{"compound": "monoclinic Pt2Co2SiGe3", "space_group": "Pm, No. 6", "method": "LDA", "remark": "doubtful", "density of electronic states g(E) within roughly 0.2 eV on either side of the Fermi level [states/eV per atom]": 0.247}
{"compound": "InScNAs", "space_group": "P3m1", "system": "on the lattice of InGaNAs", "method": "SCAN", "density of electronic states g(E) within roughly 0.2 eV on either side of the Fermi level [states/eV per atom]": 0.296}
{"compound": "trigonal WMoN2", "space_group": "P-3m1, No. 164", "method": "PBE", "density of electronic states g(E) within roughly 0.2 eV on either side of the Fermi level [states/eV per atom]": 0.432, "mean carrier speed at the Fermi energy [10⁵ m/s]": 7.419}
{"compound": "hexagonal SbTaSe4", "space_group": "P-6m2, No. 187", "system": "-2% (0001) biaxial strain", "method": "rev-vdW-DF2", "density of electronic states g(E) within roughly 0.2 eV on either side of the Fermi level [states/eV per atom]": 0.653, "energy relative to the unstrained structure [meV/atom]": 9.512, "mean in-plane stress σ∥ (positive = tensile) [GPa]": -3.075}
{"compound": "cubic MnGa", "space_group": "Pm-3m, No. 221", "method": "PBEsol", "density of electronic states g(E) within roughly 0.2 eV on either side of the Fermi level [states/eV per atom]": 0.835, "mean carrier speed at the Fermi energy [10⁵ m/s]": 3.117, "spin polarisation in the vicinity of the Fermi level [%]": -71.60, "maximum spin magnetic moment on a single atom [Bohr magnetons]": 1.784}
{"compound": "monoclinic PtRu3GeSi3", "space_group": "Pm, No. 6", "method": "PBEsol", "density of electronic states g(E) within roughly 0.2 eV on either side of the Fermi level [states/eV per atom]": 0.470}
{"compound": "monoclinic CoAgCu4", "space_group": "Cm, No. 8", "method": "PBE", "remark": "doubtful", "density of electronic states g(E) within roughly 0.2 eV on either side of the Fermi level [states/eV per atom]": 0.805}
{"compound": "Hg2AsF", "space_group": "R3m", "system": "at 2 GPa", "method": "PBE", "density of electronic states g(E) within roughly 0.2 eV on either side of the Fermi level [states/eV per atom]": 0.221}
{"compound": "delta1-MoN", "system": "+2.4% (0001) biaxial strain", "method": "LDA", "density of electronic states g(E) within roughly 0.2 eV on either side of the Fermi level [states/eV per atom]": 0.543, "mean carrier speed at the Fermi energy [10⁵ m/s]": 6.151, "energy relative to the unstrained structure [meV/atom]": 23.70, "mean in-plane stress σ∥ (positive = tensile) [GPa]": 16.03}
{"compound": "orthorhombic RuNbO4", "space_group": "Cmmm, No. 65", "method": "LDA", "density of electronic states g(E) within roughly 0.2 eV on either side of the Fermi level [states/eV per atom]": 0.671}
{"compound": "tetragonal NbNiAl2", "space_group": "I-4m2, No. 119", "system": "[110]–[001] shear strain: +4.5%", "method": "PBE", "density of electronic states g(E) within roughly 0.2 eV on either side of the Fermi level [states/eV per atom]": 0.834, "mean carrier speed at the Fermi energy [10⁵ m/s]": 2.916}
{"compound": "cubic YAl2", "space_group": "Fd-3m, No. 227", "system": "+1.5% (001) biaxial strain", "method": "PBEsol", "density of electronic states g(E) within roughly 0.2 eV on either side of the Fermi level [states/eV per atom]": 0.596, "energy relative to the unstrained structure [meV/atom]": 5.233, "mean in-plane stress σ∥ (positive = tensile) [GPa]": 2.872}
{"compound": "orthorhombic InSb", "space_group": "Pmmn, No. 59", "system": "uniaxially strained by -2.25% along [100]", "method": "LAK", "density of electronic states g(E) within roughly 0.2 eV on either side of the Fermi level [states/eV per atom]": 0.362}
{"compound": "rhombohedral InGaP2", "space_group": "R-3m, No. 166", "method": "PW91+SOC", "density of electronic states g(E) within roughly 0.2 eV on either side of the Fermi level [states/eV per atom]": 0.556, "mean carrier speed at the Fermi energy [10⁵ m/s]": 6.657}
{"compound": "rhombohedral TiTaCAl", "space_group": "R3m, No. 160", "system": "at the lattice parameters of TiTaCSi", "method": "RPBE", "density of electronic states g(E) within roughly 0.2 eV on either side of the Fermi level [states/eV per atom]": 0.356, "mean carrier speed at the Fermi energy [10⁵ m/s]": 3.748}
{"compound": "cubic perovskite SrRuO3", "method": "BLYP", "density of electronic states g(E) within roughly 0.2 eV on either side of the Fermi level [states/eV per atom]": 0.436, "spin polarisation in the vicinity of the Fermi level [%]": -11.20, "maximum spin magnetic moment on a single atom [Bohr magnetons]": 1.382, "measured": "SrRuO3 (Pnma): ordered moment 1.4 μB (for Ru, at a low temperature, by neutron diffraction, on a powder)"}
{"compound": "monoclinic ZrTi3Si4", "space_group": "Pm, No. 6", "system": "-2% (001) biaxial strain", "method": "PBE", "density of electronic states g(E) within roughly 0.2 eV on either side of the Fermi level [states/eV per atom]": 0.328, "energy relative to the unstrained structure [meV/atom]": 11.24, "mean in-plane stress σ∥ (positive = tensile) [GPa]": -5.642}
{"compound": "Sn2Si3Ge5", "space_group": "R3m", "system": "-2.25% biaxial strain in the (11-20) plane", "method": "PBE", "density of electronic states g(E) within roughly 0.2 eV on either side of the Fermi level [states/eV per atom]": 0.064, "energy relative to the unstrained structure [meV/atom]": 10.99, "mean in-plane stress σ∥ (positive = tensile) [GPa]": -3.047}
{"compound": "orthorhombic BaCaRu2O6", "space_group": "Imm2, No. 44", "method": "PW91", "density of electronic states g(E) within roughly 0.2 eV on either side of the Fermi level [states/eV per atom]": 0.496, "spin polarisation in the vicinity of the Fermi level [%]": -16.10, "maximum spin magnetic moment on a single atom [Bohr magnetons]": 1.170}
{"compound": "orthorhombic NbW2Si6", "space_group": "C222, No. 21", "system": "+3% strain along [100], no Poisson relaxation", "method": "LDA", "density of electronic states g(E) within roughly 0.2 eV on either side of the Fermi level [states/eV per atom]": 0.257}
{"compound": "TaWTe4", "system": "sheet, +1% equibiaxial in-plane strain", "method": "PBEsol", "density of electronic states g(E) within roughly 0.2 eV on either side of the Fermi level [states/eV per atom]": 0.663, "energy relative to the unstrained structure [meV/atom]": 1.972, "mean normal membrane stress (tension positive) [N/m]": 0.829}
{"compound": "trigonal MnZnOTe", "space_group": "P3m1, No. 156", "method": "PBE", "density of electronic states g(E) within roughly 0.2 eV on either side of the Fermi level [states/eV per atom]": 0.074, "spin polarisation in the vicinity of the Fermi level [%]": 53.88, "maximum spin magnetic moment on a single atom [Bohr magnetons]": 4.434}
{"compound": "rhombohedral HfWCSi", "space_group": "R3m, No. 160", "system": "+1.6% (0001) biaxial strain", "method": "LDA", "density of electronic states g(E) within roughly 0.2 eV on either side of the Fermi level [states/eV per atom]": 0.226, "mean carrier speed at the Fermi energy [10⁵ m/s]": 3.393}
{"compound": "tetragonal TaAg", "space_group": "P4/nmm, No. 129", "method": "AM05", "density of electronic states g(E) within roughly 0.2 eV on either side of the Fermi level [states/eV per atom]": 0.837, "mean carrier speed at the Fermi energy [10⁵ m/s]": 3.992}